Within GGA-PBEsol, FH3Li4 (space group P-6m2, #187) is found to have a calculated least direct gap of 3.97 eV.
As2BaLi2 (space group I4/mmm, #139) was studied in r2SCAN+rVV10, where its electron mass in the lightest direction equals 0.22 mₑ, its electron mass in the heaviest direction equals 0.78 mₑ, its density-of-states mass of the electrons equals 0.77 mₑ, its electrons' distance to the next band at their edge equals 4.60 eV, its electrons' least distance to the next band, among the states near their edge equals 4.04 eV and its distance from the electrons' edge to the other spin's equals 0.00 eV.
H3RhY (space group Pm-3m, #221) was studied in r2SCAN meta-GGA, where its density equals 6.67 g/cm³, its cohesive energy equals 3.94 eV/atom and its states at Fermi level equals 0.304 per eV per atom.
Ba2Bi4Zn3 (space group P4mm, #99) was studied in r2SCAN+rVV10, where its share of sunlight that a flat surface absorbs equals 47 %, its plasmonic quality −ε1/ε2 at 1064 nm equals 0.00, its reflectance at 1064 nm equals 54 %, its transmittance of daylight through a film 10 nm thick equals 22 % and its contrast of the reflectance between polarisations at 1064 nm equals 17 points.
Within HSE06 hybrid DFT, Fr4CdP2 (space group P63/mmc) is found to have a calculated band gap of 0.7 eV.
Within r2SCAN meta-GGA, CoScZr (space group Fmmm, #69) is found to have a density of 5.76 g/cm³, an energy above competing phases of 86 meV/atom, a cohesive energy of 4.96 eV/atom and a states at Fermi level of 0.64 per eV per atom.
Be2MoRu (space group Fm-3m, #225) was studied in GGA-PBE, where its volume equals 11 Å³/atom.
Within HSE06 hybrid DFT, CsCuO (space group Cmcm, #63) is found to have a volume of 27 Å³/atom. Measurements on it find a volume of 25.60 Å³/atom (diffraction).